{"compound": "alpha-germanium telluride", "method": "PBEsol", "remark": "without LO-TO splitting", "maximum zone-center phonon frequency (no LO-TO splitting) [cm^-1]": 122, "expt.": "highest zone-centre phonon 127 cm⁻¹ (rhombohedral ferroelectric, Raman scattering)"}
{"compound": "TlInP₂", "space_group": "R3m, rhombohedral", "system": "biaxial ε_∥ = -1%, (112̄0) plane", "method": "MACE-MPA-0+D3(BJ) (machine-learned potential)", "remark": "without LO-TO splitting", "maximum zone-center phonon frequency (no LO-TO splitting) [cm^-1]": 324}
{"compound": "CdHgSTe", "space_group": "R3m, rhombohedral", "system": "biaxially strained by +3% in the (0001) plane, cell otherwise fixed", "method": "PBE", "remark": "without LO-TO splitting", "maximum zone-center phonon frequency (no LO-TO splitting) [cm^-1]": 229}
{"compound": "trigonal tellurium", "method": "TPSS", "remark": "without LO-TO splitting", "maximum zone-center phonon frequency (no LO-TO splitting) [cm^-1]": 133, "expt.": "highest zone-centre phonon 140 cm⁻¹ (trigonal, 300 K, Raman scattering)"}
{"compound": "K₃Cl₂I", "space_group": "P6̄m2, hexagonal", "method": "MACE-MPA-0 (machine-learned potential)", "remark": "without LO-TO splitting", "maximum zone-center phonon frequency (no LO-TO splitting) [cm^-1]": 185}
{"compound": "RbAu₃Se₂", "space_group": "P3̄m1, trigonal", "system": "+1.5% [0001] uniaxial strain", "method": "PBE", "remark": "without LO-TO splitting", "maximum zone-center phonon frequency (no LO-TO splitting) [cm^-1]": 234}
{"compound": "strontium hydride (SrH₂)", "space_group": "Fm3̄m, cubic", "method": "PBEsol", "remark": "without LO-TO splitting", "maximum zone-center phonon frequency (no LO-TO splitting) [cm^-1]": 859}
{"compound": "RuWNiAl", "space_group": "F4̄3m, cubic", "method": "PBEsol", "remark": "without LO-TO splitting", "maximum zone-center phonon frequency (no LO-TO splitting) [cm^-1]": 355}
{"compound": "In2AlSb3", "space_group": "I-4m2", "system": "+1% biaxial strain in the (001) plane", "method": "PET-OMat-S (machine-learned potential)", "remark": "without LO-TO splitting", "maximum zone-center phonon frequency (no LO-TO splitting) [cm^-1]": 287}
{"compound": "cubic cesium calcium chloride", "method": "r²SCAN+rVV10", "remark": "without LO-TO splitting", "maximum zone-center phonon frequency (no LO-TO splitting) [cm^-1]": 283}
{"compound": "SbAl5PAs5", "space_group": "Cm", "method": "GFN1-xTB (tight binding)", "remark": "without LO-TO splitting", "maximum zone-center phonon frequency (no LO-TO splitting) [cm^-1]": 454}
{"compound": "Al₈As₇P", "space_group": "Pmm2, orthorhombic", "method": "PBEsol", "remark": "without LO-TO splitting", "maximum zone-center phonon frequency (no LO-TO splitting) [cm^-1]": 415}
{"compound": "TiYTa₂O₈", "space_group": "C2, monoclinic", "method": "PBEsol", "remark": "without LO-TO splitting", "maximum zone-center phonon frequency (no LO-TO splitting) [cm^-1]": 785}
{"compound": "MgZnO₂", "space_group": "Pmma, orthorhombic", "method": "PBE+D3(BJ)", "remark": "without LO-TO splitting", "maximum zone-center phonon frequency (no LO-TO splitting) [cm^-1]": 546}
{"compound": "AlB2-type hafnium diboride", "system": "+1.6% uniaxial deformation along [0001], cell otherwise fixed", "method": "optB88-vdW", "remark": "without LO-TO splitting", "maximum zone-center phonon frequency (no LO-TO splitting) [cm^-1]": 791}
{"compound": "aluminum antimonide (AlSb)", "space_group": "Cmcm, orthorhombic", "system": "+3% uniaxial deformation along [010], cell otherwise fixed", "method": "PET-OMat-S (machine-learned potential)", "remark": "without LO-TO splitting", "maximum zone-center phonon frequency (no LO-TO splitting) [cm^-1]": 231, "expt.": "unstrained AlSb (F-43m): highest zone-centre phonon 319 cm⁻¹ (infrared reststrahlen reflectivity)"}
{"compound": "germanium monosulfide (GeS)", "system": "two-dimensional (2D) nanosheet, uniaxial ε = +1.5% along the shortest lattice translation", "method": "SevenNet-0 (machine-learned potential)", "remark": "without LO-TO splitting", "maximum zone-center phonon frequency (no LO-TO splitting) [cm^-1]": 231}
{"compound": "Ru₂NiCu", "space_group": "R3m, rhombohedral", "method": "PET-OMat-S (machine-learned potential)", "remark": "without LO-TO splitting", "maximum zone-center phonon frequency (no LO-TO splitting) [cm^-1]": 260}
{"compound": "CdCu₃S₂Se₂", "space_group": "P3m1, trigonal", "method": "PET-OMAD-S (machine-learned potential)", "remark": "without LO-TO splitting", "maximum zone-center phonon frequency (no LO-TO splitting) [cm^-1]": 324}
{"compound": "cubic Laves phase yttrium dialuminide", "system": "biaxial ε_∥ = +0.5%, (001) plane", "method": "PET-MAD-S 1.6 (machine-learned potential)", "remark": "without LO-TO splitting", "maximum zone-center phonon frequency (no LO-TO splitting) [cm^-1]": 357}
{"compound": "BaSr₂Hf₃O₉", "space_group": "P3̄m1, trigonal", "method": "r²SCAN", "remark": "without LO-TO splitting", "maximum zone-center phonon frequency (no LO-TO splitting) [cm^-1]": 833}
{"compound": "CsCl-type NbRu", "method": "RPBE", "remark": "without LO-TO splitting", "maximum zone-center phonon frequency (no LO-TO splitting) [cm^-1]": 118}
{"compound": "NbRuCo₂", "space_group": "P4/mmm, tetragonal", "method": "PBEsol", "remark": "without LO-TO splitting", "maximum zone-center phonon frequency (no LO-TO splitting) [cm^-1]": 240}
{"compound": "Sn₂GeSi₃P₈", "space_group": "Pm, monoclinic", "method": "SevenNet-l3i5 (machine-learned potential)", "remark": "without LO-TO splitting", "maximum zone-center phonon frequency (no LO-TO splitting) [cm^-1]": 509}